Calculated properties

AM05 gives AgSn (space group P21/m) (remark: doubtful: it includes the strain energy of another functional's geometry) an E$_f$ of 0.01 eV atom⁻¹. PBEsol predicts that tetragonal Cu$_2$Ru (space group I4/mmm, no. 139) has a phonon resistivity ρ$_{ph}$ perpendicular to c at T = 300 K of 12.28 μΩ·cm, a c-axis electron-phonon resistivity at 300 K of 37.25 μΩ·cm, an e-ph coupling constant of 0.784 and an electronic mean free path at T = 300 K of 5.755 nm. PBEsol predicts that orthorhombic Hf$_4$SrBa$_3$O$_{12}$ (space group Amm2, no. 38) has an ε(0) of 49.9. WC predicts that cubic Zn$_5$Sc (space group F$\bar{4}$3m, no. 216) has a theoretical VBM–CBM gap of 0.00 eV. r2SCAN predicts that trigonal ZnMg$_5$Te$_6$ (space group P$\bar{3}$1m, no. 162) (+1% uniaxial strain along [0001]) has an E$_{strained}$ − E$_{unstrained}$ of 0.714 meV per atom and a uniaxial stress σ (positive in tension) of 0.881 GPa. TM predicts that cubic ZnCo$_2$Zr (space group Fm$\bar{3}$m, no. 225) has an E$_f$ of -0.28 eV atom⁻¹. r2SCAN predicts that rhombohedral CoFe$_3$Nb$_2$ (space group R$\bar{3}$m, no. 166) has a net magnetization of 1.56 μB per atom. In the lab, Sc2Te3 (Fddd) shows a volume of 29.41 Å³/atom (298 K, diffraction). r2SCAN gives monoclinic Sc$_2$Te$_3$ (space group C2/c, no. 15) a cell volume per atom of 30.3 Å³/atom. PET-MAD-S 1.6 (machine-learned potential) gives orthorhombic PtRuMoTa (space group Pmmm, no. 47) an E$_f$ of -0.38 eV atom⁻¹. MACE-MPA-0+D3(BJ) (machine-learned potential) predicts that MgIn2Se4 (space group I-42m) has a cell volume per atom of 28.1 Å³/atom. AM05 gives MoV2C2 (space group R-3m) (on the lattice of ZrV2C2) a theoretical VBM–CBM gap of 0.00 eV. MACE-MPA-0 (machine-learned potential) predicts that tetragonal BiTlLi$_2$O$_4$ (space group I$\bar{4}$2m, no. 121) has an E$_f$ of -1.41 eV atom⁻¹. PBEsol gives tetragonal GaCu$_2$BTe$_4$ (space group I$\bar{4}$, no. 82) a cell volume per atom of 23.8 Å³/atom. PBEsol predicts that tetragonal Al$_2$Se$_5$ (space group I4/m, no. 87) (-1% biaxial strain in the (001) plane) has a theoretical lowest direct bandgap of 1.882 eV. PBEsol gives tetragonal LiZrHf$_2$N (space group P4/mmm, no. 123) an average DOS within approximately ±0.2 eV of the Fermi level of 0.552 states/eV per atom, an isotropic shear modulus μ (Hill approximation) of 76.98 GPa, a Hill Young's modulus E$_H$ of 194.0 GPa, a single-crystal elastic constant C11 of 273.5 GPa, a single-crystal elastic constant C12 of 72.54 GPa and a single-crystal elastic constant C13 of 64.31 GPa. PBEsol predicts that orthorhombic ordered Mg$_{0.5}$Zn$_{0.5}$S (space group Pmc2$_1$, no. 26) has an E$_f$ of -1.11 eV atom⁻¹. optB88-vdW gives tetragonal CuGe₂PdSr (space group I4̄m2, no. 119) an average DOS within approximately ±0.2 eV of the Fermi level of 0.483 states/eV per atom. PBEsol gives tetragonal CrK$_2$H$_5$ (space group P4/mmm, no. 123) a maximum local spin moment of 2.274 μB. HSE06 predicts that orthorhombic MoVP$_2$ (space group Pmc2$_1$, no. 26) (2 + 2 superlattice) has a theoretical VBM–CBM gap of 0.00 eV. AM05 predicts that NaH3N3C3O3Cl (space group R3m) has a theoretical lowest direct bandgap of 4.806 eV. LDA gives trigonal PNO (space group P3$_2$, no. 145) (remark: doubtful: it includes the strain energy of another functional's geometry) an energy relative to the I212121 phase of 16.25 meV per atom. PBEsol predicts that the indium gallium aluminum nitride In<sub>4</sub>GaAlN<sub>6</sub> (space group P3m1) has a lowest optical phonon frequency at Γ (imaginary shown as negative) of 50.54 cm-1, an average lattice thermal conductivity at 300 K of 53.27 W m-1 K-1, a κ$_L$ perpendicular to c at 300 K of 61.42 W m-1 K-1 and an average κ$_L$ at 300 K (isotopically pure) of 54.05 W m-1 K-1. r2SCAN predicts that orthorhombic ordered Hf$_{1.5}$Ti$_{0.5}$Ge (space group Fmm2, no. 42) has an average DOS within approximately ±0.2 eV of the Fermi level of 0.359 states/eV per atom. BEEF-vdW gives tetragonal AlPt$_6$Sc (space group P4/mmm, no. 123) a cell volume per atom of 15.8 Å³/atom. r2SCAN predicts that orthorhombic Zn$_2$HgCdSe$_4$ (space group Amm2, no. 38) has a cell volume per atom of 25.8 Å³/atom. TASK gives trigonal Bi$_4$Sb$_2$Se$_3$ (space group P$\bar{3}$m1, no. 164) an average electron effective mass of 0.12 mₑ. PET-OMat-S (machine-learned potential) predicts that orthorhombic PtRhWV (space group Pmmm, no. 47) has an isotropic shear modulus μ (Hill approximation) of 130.8 GPa, a Hill Young's modulus E$_H$ of 335.9 GPa, a ν (Hill average) of 0.284, a polycrystalline longitudinal elastic wave velocity v$_l$ of 5.348 km/s, a shear sound speed (polycrystalline) of 2.936 km/s and a Debye temperature derived from elastic moduli of 398.9 K. PBEsol gives monoclinic TlHgCuTe$_3$ (space group Cm, no. 8) (on the lattice of CuHgInTe3) a theoretical VBM–CBM gap of 0.00 eV. In experiments on unstrained GaNaO2 (Pna21), the volume is 13.12 Å³/atom (diffraction). LDA predicts that tetragonal GaNaO$_2$ (space group I$\bar{4}$2d, no. 122) (-1% biaxial strain in the (100) plane) has a cell volume per atom of 12.2 Å³/atom. r2SCAN predicts that LiBeP (space group R-3m) has an average lattice thermal conductivity at 300 K of 15.24 W m-1 K-1, a κ$_L$ perpendicular to c at 300 K of 18.38 W m-1 K-1, a c-axis component of the lattice thermal conductivity tensor at 300 K of 8.954 W m-1 K-1 and an average κ$_L$ at 300 K (isotopically pure) of 15.48 W m-1 K-1. PBEsol predicts that monoclinic NbLuO$_4$ (space group P2/c, no. 13) has a lowest optical phonon frequency at Γ (imaginary shown as negative) of 109.3 cm-1, an average electronic part of the relative permittivity of 5.134 and an orientationally averaged refractive index in the long-wavelength limit of 2.266. PBEsol predicts that tetragonal MoNb$_2$Zr (space group P4/mmm, no. 123) has a single-crystal elastic constant C13 of 114.4 GPa, a single-crystal elastic constant C33 of 213.6 GPa, a single-crystal elastic constant C44 of 45.35 GPa, an isotropically averaged Drude plasma energy of 6.336 eV, a Drude plasma frequency for light polarized in the basal plane of 6.674 eV and a c-axis Drude plasma frequency of 5.599 eV.